First-principles data

Be3CrO5H (P-3m1, #164) by r²SCAN+rVV10 => magnetic energy difference ΔE = E_other − EFM (lowest-energy other order) -148.1 meV per magnetic atom
UNTe (P4/nmm, #129) by DFT-r2SCAN (remark: the magnetic order is undecided) => largest local moment 1.13 μB, spontaneous magnetization 0.18 T, absolute spin polarisation at the Fermi level 98 %, magnetic energy difference ΔE = E_other − EFM (lowest-energy other order) 2.6 meV per magnetic atom
KCrO2(AsO4) (P-1, #2) by r²SCAN+rVV10 => formation energy from the elements -1.7 eV atom⁻¹
FeO (I-4m2, #119), start: HSE06 by spin-polarised G₀W₀@HSE06 (with PBE+U's spin-orbit coupling added) => QP band gap Eg (G0W0/HSE06, with SOC) 1.67 eV, conduction-band-edge exchange splitting ΔEex (G₀W₀/HSE06 + SOC) 0.00 eV, separation between the CBM and the lowest empty d state in spin-orbit-corrected one-shot GW starting from HSE06 1.99 eV
Rh3Zn (Pm-3m, #221) by DFT-PBE => volume 14 Å³ per atom
δ′-Ti2N by DFT-PBE => mass per unit volume 4.78 g/cm3, ΔE vs. competing phases 15 meV atom⁻¹, cohesive energy per atom 6.59 eV atom⁻¹, electronic density of states at the Fermi level N(EF) 0.42 per eV per atom; vs experiment: Ti2N (P42/mnm): density 4.91 g/cm³ (X-ray density)
SnCl2 (Cm, #8) by DFT-HSE06 => computed VBM–CBM gap 3.9 eV; vs experiment: SnCl2 (Pnma): band gap 3.9 eV (300 K, diffuse reflectance)
TlCa2SbTe4 (R3m, #160) by DFT-r2SCAN => volume 34 Å³ per atom
CuAuIn2Te4 (P-421m, #113) by r²SCAN+rVV10 => bulk modulus B0 35 GPa
HfS3 (P63/mmc) by r²SCAN+rVV10 => mass per unit volume 5.21 g/cm3, ΔE vs. competing phases 685 meV atom⁻¹, cohesive energy per atom 4.69 eV atom⁻¹, electronic density of states at the Fermi level N(EF) 0.88 per eV per atom; vs experiment: HfS3 (P21/m): density 5.7 g/cm³
Li2CuCl4 (C2/m, #12) by DFT-r2SCAN => volume 19 Å³ per atom
LiMnO2 (P21/c, #14) by r²SCAN+U => formation energy from the elements -2.1 eV atom⁻¹; vs experiment: LiMnO2 (Pmmn): formation enthalpy -839.4 kJ/mol (powder, 300 K)